Simulation summary

| Formula | Space group | System | experiment | Method | Remark | Result |
|---|---|---|---|---|---|---|
| hexagonal GST147 | - | neutral Ge antisite on the Te site (GeTe) (site 4 of 4), vs. pure elements, 36 atoms/cell | - | PET-OMAD-S (machine-learned potential) | doubtful: it includes the strain energy of another functional's geometry | formation energy 1.37 eV |
| monoclinic titanium(II) oxide | - | - | a = 5.862, b = 4.143, c = 9.342 Å (monoclinic vacancy-ordered Ti5O5, A12/m1 setting, X-ray powder diffraction, on the paper's own axes), density = 4.93 g/cm³ (α, monoclinic, theoretical density) | DFT (LDA) | - | lattice constant a 9.140 Å; lattice constant b 4.090 Å; lattice constant c 5.712 Å; density 5.204 g/cm³; mean distance to the nearest neighbour 2.003 Å; β of the conventional cell 107.4 ° |
| MgCuSe2 | Pmn2_1 | (100) surface, slab thickness = 4.0 Å | - | DFT (PBEsol) | - | surface energy 0.37 J/m2 |
| CoFe | - | (001) film, thickness ≈ 8 Å, indexed as {110} in the underlying cubic cell | - | DFT (PBEsol) | - | density of states within about 0.2 eV of the Fermi level 0.810 states/eV per atom; spin polarisation near the Fermi level -58.03 %; largest spin moment on one atom 2.824 μB |